Computed values

Within HSE06, a W_Sc center in CrB-type scandium monosilicide (Cmcm, no. 63) (1 in every 14 substituted) is found to have an electronic DOS in a window of about ±0.4 eV centered on the Fermi energy of 0.386 states/eV per atom.
Within LDA, a (112̄0)-oriented surface of Ca₄MgTe₅ (R3̄m, no. 166) (6.6 Å thin film) (remark: doubtful: it includes the strain energy of another functional's geometry) is found to have a surface energy of 0.78 J/m^2.
IrAg₂Zn₅ (C2/m, no. 12) was studied in vdW-DF-cx, where its electronic DOS in a window of about ±0.4 eV centered on the Fermi energy equals 0.285 states/eV per atom.
Within LDA, InSn5 (Cmmm) (remark: doubtful) is found to have an electronic DOS in a window of about ±0.2 eV centered on the Fermi energy of 0.500 states/eV per atom.
A Ca_Au center in Nb₃Au (Pm3̄n, no. 223) (1 in every 8 substituted) was studied in PBEsol, where its ΔE_sub equals 3.53 eV.
A (101̄0)-oriented surface of SrAgIn (P6̄2m, no. 189) (13.5 Å thin film) was studied in r2SCAN+SOC, where its electronic DOS in a window of about ±0.2 eV centered on the Fermi energy equals 0.568 states/eV per atom.
Measurements on ZnSiAs2 (I-42d) find a band gap of 1.7 eV. chalcopyrite zinc silicon arsenide (I4̄2d, no. 122) was studied in HSE06, where its calculated largest energy gap near the Fermi level equals 1.783 eV and its calculated gap between the highest occupied and lowest unoccupied levels equals 1.783 eV.
Within HSE06, the (110) surface of RhPt5 (P4/mmm) (7.8 Å film) is found to have a calculated Eg of 0.00 eV.
Within LDA, In₂GaP₃ (Cm, no. 8) is found to have a calculated largest energy gap near the Fermi level of 0.680 eV and a calculated gap between the highest occupied and lowest unoccupied levels of 0.680 eV.
Within r²SCAN, nickel stannate (NiSnO₃) (R3c, no. 161) is found to have an a-axis lattice constant of 5.216 Å and a c-axis lattice parameter of 14.00 Å.
Within PBEsol, ordered Mg₀.₁₂₅Hg₀.₁₂₅Zn₀.₇₅S₀.₅Se₀.₅ (Fmm2, no. 42) is found to have a harmonic average of the effective mass of holes over crystal directions of 0.302 m_e, a Voigt–Reuss–Hill shear modulus of 25.96 GPa, an isotropic Young's modulus in the Voigt–Reuss–Hill (VRH) scheme of 68.91 GPa, a frequency of the highest optical mode at Γ in the computed cell of 358.5 cm-1, an alloy formation enthalpy from the Pmm2 parent compounds HgZn₃S₂Se₂ and MgZn₃S₂Se₂ of -1.597 meV atom⁻¹ and a Hill-averaged Poisson ratio of 0.327.
Within LDA, a (010)-oriented surface of CuSnBiTe₃ (P2₁/m, no. 11) (4.2 Å thin film) is found to have a calculated lowest direct band-gap energy E_dir of 0.933 eV.
A neutral Ti-on-Pt antisite (site 2 of 5) in Ti3NbPt12 (P4/mmm) (32-atom cell) was studied in r²SCAN, where its mean outward relaxation of the nearest neighbours around the defect equals 0.003 Å and its max. displacement of host atoms equals 0.048 Å.
Within r²SCAN, a (110)-oriented surface of NbMo₂Pt (Ama2, no. 40) (10.2 Å thin film) is found to have a mean nearest-neighbour distance of 2.545 Å, a z_max − z_min of the slab's atomic positions of 8.668 Å and a minimum interatomic distance of 2.433 Å.
A (010)-oriented surface of ScTi₂Sb (Cmcm, no. 63) (9.8 Å thin film) was studied in r²SCAN, where its electronic DOS in a window of about ±0.2 eV centered on the Fermi energy equals 1.448 states/eV per atom.
Within HSE06, Mg₄NiRhCo₂Sb₄ (I222, no. 23) (remark: doubtful: it includes the strain energy of another functional's geometry) is found to have an alloy formation enthalpy from the Ibam parent compounds Mg₂RhCoSb₂ and Mg₂NiCoSb₂ of -7.795 meV atom⁻¹.